1. MnRu2Bi (space group Fm-3m, cubic), on the lattice of MnRu2Sb: SevenNet-0 (machine-learned potential) (remark: without LO-TO splitting) highest phonon wavenumber at q = 0 (without LO–TO splitting) 200 1/cm
2. ZrPt2SSe5 (space group P3m1, trigonal): r2SCAN+D3(BJ) (remark: without LO-TO splitting) highest phonon wavenumber at q = 0 (without LO–TO splitting) 317 1/cm
3. orthorhombic nickel germanide (space group Pnma, orthorhombic), -2% uniaxial strain along [001]: r2SCAN (remark: without LO-TO splitting) highest phonon wavenumber at q = 0 (without LO–TO splitting) 281 1/cm
4. Cd3In2GaP3Se3 (space group Cm, monoclinic), +1.6% biaxial strain in the (010) plane, other dimensions held: r2SCAN (remark: without LO-TO splitting) highest phonon wavenumber at q = 0 (without LO–TO splitting) 331 1/cm
5. B20 CoGe (space group P213): PBEsol (remark: without LO-TO splitting) highest phonon wavenumber at q = 0 (without LO–TO splitting) 298 1/cm
6. alpha-arsenic triselenide, +1.5% biaxial strain in the (010) plane: rVV10 (remark: without LO-TO splitting) highest phonon wavenumber at q = 0 (without LO–TO splitting) 255 1/cm
7. Mg2Y2LuIn (space group P-3m1, trigonal), -1.5% biaxial strain in the (0001) plane: r2SCAN (remark: without LO-TO splitting) highest phonon wavenumber at q = 0 (without LO–TO splitting) 240 1/cm
8. AuTi2As3 (space group P-4m2, tetragonal): HSE06 (remark: without LO-TO splitting) highest phonon wavenumber at q = 0 (without LO–TO splitting) 259 1/cm
9. Sr2Pb (space group Fm-3m, cubic): PBEsol (remark: without LO-TO splitting) highest phonon wavenumber at q = 0 (without LO–TO splitting) 109 1/cm
10. 2H-WS2 (space group P63/mmc), +3.38% shear strain between [11-20] and [0001]: rev-vdW-DF2 (remark: without LO-TO splitting) highest phonon wavenumber at q = 0 (without LO–TO splitting) 433 1/cm [measured: WS2 (P63/mmc): highest zone-centre phonon 438 cm⁻¹ (at 300 K, by infrared reflectance, on a pressed pellet)]
11. SnSi5 (space group I-4m2, tetragonal), at 1.5 GPa: r2SCAN (remark: without LO-TO splitting) highest phonon wavenumber at q = 0 (without LO–TO splitting) 493 1/cm
12. BaPdO3 (space group P6_322, hexagonal), on the lattice of CaPdO3: r2SCAN+D3(BJ) (remark: without LO-TO splitting) highest phonon wavenumber at q = 0 (without LO–TO splitting) 737 1/cm